DFT results

GaSeCl [No. 156] by r2SCAN+rVV10 -> calculated least direct gap 2.75 eV
Ba2ZrTe2Se2 [Pbam], temperature: 900, bands: hse06, carriers: electrons, doping: 19 by AMSET without the carriers' screening of phonons (r2SCAN's bands fitted to HSE06's, with spin-orbit coupling) -> mobility of electrons at 900 K by AMSET 4 cm²/(V s), mobility of electrons at 900 K by AMSET along the second-best axis 1 cm²/(V s), share of polar phonons in the pure crystal's scattering of electrons at 900 K 97 %, rate at which polar phonons scatter electrons in the pure crystal at 900 K 631.4 per ps, mobility with 10¹⁹ electrons per cm³ at 900 K by AMSET 4 cm²/(V s), conductivity with 10¹⁹ electrons per cm³ at 900 K by AMSET 7 S/cm
(102) Be4MgS5 surface [No. 4] by r2SCAN+rVV10 -> surface energy 0.72 J/m2
ordered ZnTe0.5S0.5 [No. 33] by r2SCANh -> formation energy -0.79 eV/atom
Li2Ti3Pd2AuIn3 [Imm2], (010) surface by DFT-r2SCAN -> surface energy 1.41 J/m2
LaSeS [P21/c] by r2SCAN+rVV10 -> formation energy -2.13 eV/atom
In2Se5 [No. 5] by TASK -> calculated excess of the least direct gap over the band gap in TASK 0.07 eV
ZrScLaBaO6 [No. 146] by DFT-HSE06 -> calculated band gap 5.60 eV
Mn3Ba4O10 [No. 64], temperature: 300 by Boltzmann equation in PET-OMat, on a structure that the potential relaxed and DFT didn't -> share of the lattice thermal conductivity that is tunnelling between modes at 300 K by the Boltzmann equation in a learned potential 17.27 %, share of the heat-carrying phonons' scattering that is by four-phonon collisions at 300 K by the Boltzmann equation in a learned potential 8.0 %, free path beyond which half of the heat is carried at 300 K by the Boltzmann equation in a learned potential 17.0 nm, lattice thermal conductivity along a at 300 K by the Boltzmann equation in a learned potential 2.31 W/(m K), lattice thermal conductivity along b at 300 K by the Boltzmann equation in a learned potential 1.68 W/(m K), lattice thermal conductivity along c at 300 K by the Boltzmann equation in a learned potential 2.12 W/(m K)
CuPdMg4 [No. 97] by DFT-PBEsol -> resistivity at 300 K of a square wire 8 nm wide 18.4 μΩ cm
perovskite GaLuO3 [No. 62] by DFT-r2SCAN -> net magnetic moment 0.00 μB/atom
Ni3In2Se [P-6m2] by r2SCAN+rVV10 -> shear modulus 26 GPa, Young's modulus 72 GPa
Ir4Ga8Si [Cmce], temperature: 300 by DFT-HSE06 -> lattice thermal conductivity in its best direction at 300 K by the Boltzmann equation in HSE06 4.61 W/(m K), mean lattice thermal conductivity with one isotope of each element at 300 K by the Boltzmann equation in HSE06 4.48 W/(m K), share of the heat-carrying phonons' scattering that is by four-phonon collisions at 300 K by the Boltzmann equation in HSE06 3.7 %, free path beyond which half of the heat is carried at 300 K by the Boltzmann equation in HSE06 52.8 nm, lattice thermal conductivity along a at 300 K by the Boltzmann equation in HSE06 4.44 W/(m K), lattice thermal conductivity along b at 300 K by the Boltzmann equation in HSE06 4.33 W/(m K)
Ag3Cu8AuO6 [C2/m], temperature: 600, bands: hse06, carriers: electrons, doping: 19 by AMSET without the carriers' screening of phonons (r2SCAN's bands fitted to HSE06's, with spin-orbit coupling) -> Seebeck coefficient with 10¹⁹ electrons per cm³ at 600 K by AMSET -430 μV/K, peak power factor with electrons at 600 K by AMSET 8.6 μW/(cm K²), peak power factor with electrons at 600 K by AMSET along the best axis 13.1 μW/(cm K²), ratio of the best axis's peak power factor with electrons at 600 K by AMSET to the worst axis's at that doping 2.2, peak figure of merit with electrons at 600 K for an assumed lattice 0.41
PbCoNb [No. 216] by DFT-r2SCAN -> density 10.95 g/cm³, energy above competing phases 121 meV/atom, cohesive energy 4.62 eV/atom
(01-18) Ti4MgO3 surface [No. 166] by DFT-r2SCAN -> surface energy 1.72 J/m2
Nb2Mg3N5 [No. 12] by DFT-r2SCAN -> formation energy -1.22 eV/atom
(0001) Ga4Mg7Ba2Rb2F24 surface [No. 164] by DFT-r2SCAN -> ionization energy 4.11 eV
GeBr2 [No. 166] by r2SCAN+D4 with the gap of HSE06, with independent particles -> film's extinction coefficient k at 248 nm 1.76, film's refractive index n at 248 nm 3.25
W2Re2CN [P-6m2] by Meep, on r2SCAN -> wire-grid extinction ratio at 365 nm 59.4 dB, wire-grid transmittance at 365 nm 57 %
FeSrBa4Sb2O12 [No. 42] by r2SCAN+U -> volume 14.8 Å³/atom
V2HfO7 [No. 148] by r2SCAN+U+rVV10 (remark: without LO-TO splitting) -> highest zone-center phonon frequency 1063 cm-1
PtNa2H4 [No. 139] by DFT-r2SCAN -> volume 12.7 Å³/atom; vs experiment: volume = 13.49 Å³/atom (diffraction)
Ti4Ge2N7 [No. 160] by DFT-r2SCAN -> bulk modulus 170 GPa